formula & space group & case & functional & remark & result & measured \\
\hline
monoclinic ZrPtSSe3 & Pm & - & r2SCAN+D3(BJ) & doubtful & mean electron mass 0.47 electron masses & - \\
BaCaIr2Ge6 & Amm2 & at 12 GPa & HSE06 hybrid DFT & - & density of states within about 0.2 eV of the Fermi level 0.288 states/eV per atom & - \\
wurtzite beryllium telluride & - & biaxially strained by +1.5% in the (11-20) plane, cell otherwise fixed & WC & - & calculated smallest direct gap 2.696 eV & unstrained BeTe (zinc blende, F-43m): smallest direct gap 4.1 eV (300 K, optical reflection) \\
LaRhP & I41md & - & r2SCAN meta-GGA & - & volume 20.5 Å³ per atom & - \\
rhombohedral InAsO2 & R-3m & in the InScO2 lattice & optB86b-vdW & - & density of states within about 0.2 eV of the Fermi level 0.181 states/eV per atom; mean Fermi velocity 9.106 10⁵ m/s & - \\
beta-tellurium trioxide & - & (0001)-plane biaxial strain: +2.4% & DFT-LDA & - & volume 11.5 Å³ per atom & unstrained TeO3 (R-3c): volume 11.35 Å³/atom (diffraction) \\
monoclinic La3Y3Bi3Te2Se & Cm & pressure: 2 GPa & HISS & - & calculated band gap 0.00 eV & - \\
tetragonal LaAg2Al2 & I4/mmm & - & GGA-PBEsol & - & lowest optical phonon at the zone centre (negative if imaginary) 58.66 cm⁻¹ & - \\
monoclinic CaAs2O6 & C2/m & - & HSE06 hybrid DFT & - & volume 15.1 Å³ per atom & - \\
B-gadolinia & - & - & GGA-PBEsol & - & net moment 2.80 μB per atom & - \\
ZrTi2Mo & P4/mmm & - & GGA-PBEsol & - & volume 17.4 Å³ per atom & - \\
cubic Ti2TaGe & Fm-3m & in the Ti2TaSn lattice & r2SCAN meta-GGA & - & resistivity at 300 K 49.0 μΩ cm & - \\
tetragonal Pd2InGaSn2 & P-4m2 & - & TM & - & density of states within about 0.4 eV of the Fermi level 0.373 states/eV per atom; energy of mixing from PdInSn and PdGaSn in the F-43m structure 10.58 meV/atom & - \\
trigonal RuCo2Ag & P3m1 & pressure: 3 GPa & OFR2 & - & density of states within about 0.2 eV of the Fermi level 0.869 states/eV per atom; mean Fermi velocity 3.278 10⁵ m/s; spin polarisation near the Fermi level -9.72 %; largest spin moment on one atom 1.746 μB & - \\
rhombohedral SrBa3S4 & R-3m & - & SevenNet-0 (machine-learned potential) & - & lowest optical phonon at the zone centre (negative if imaginary) 50.46 cm⁻¹ & - \\
tetragonal SbB3As4 & P-4m2 & - & GGA-PBEsol & - & lowest optical phonon at the zone centre (negative if imaginary) -30.69 cm⁻¹ & - \\